Calculated properties

## CaHfRu4Ge4 (C2/m, No. 12)
MACE-MPA-0 (machine-learned potential) results
V/N: 17.6 Å³ per atom

## B2 CoFe
DFT (r2SCAN) results
V/N: 11.4 Å³ per atom
observed: volume = 11.66 Å³/atom (diffraction)

## MoSSe (P63mc, No. 186)
GFN1-xTB (tight binding) results
remark: doubtful: it relaxed to a cell whose proportions differ from the given one's by over 8%
V/N: 18.9 Å³ per atom

## Cu2GaScO4 (P-3m1)
DFT (PBE) results
V/N: 12.3 Å³ per atom

## SrTiO3 (R3m)
DFT (PBEsol) results
V/N: 11.8 Å³ per atom
observed: SrTiO3 (Pm-3m): volume = 11.85 Å³/atom (diffraction)

## MgCdZnO3 (P3m1, No. 156)
DFT (r2SCAN) results
V/N: 13.2 Å³ per atom

## Pd3CuSn2 (Immm, No. 71)
PET-OMAD-S (machine-learned potential) results
V/N: 16.6 Å³ per atom

## MgLaYO4 (I4mm, No. 107)
WC results
V/N: 12.6 Å³ per atom

## InGaPSb (Pmm2, No. 25)
PET-OMAD-S (machine-learned potential) results
V/N: 26.8 Å³ per atom

## Ge2SeTe (Cm)
DFT-LDA results
V/N: 23.2 Å³ per atom

## BaAl2HfO6 (R32, No. 155), at p = 3 GPa
MACE-MPA-0 (machine-learned potential) results
V/N: 11.0 Å³ per atom

## ZrMoN2 (R-3m, No. 166), under biaxial strain of +0.75% in the (0001) plane
PET-MAD-S 1.6 (machine-learned potential) results
V/N: 11.1 Å³ per atom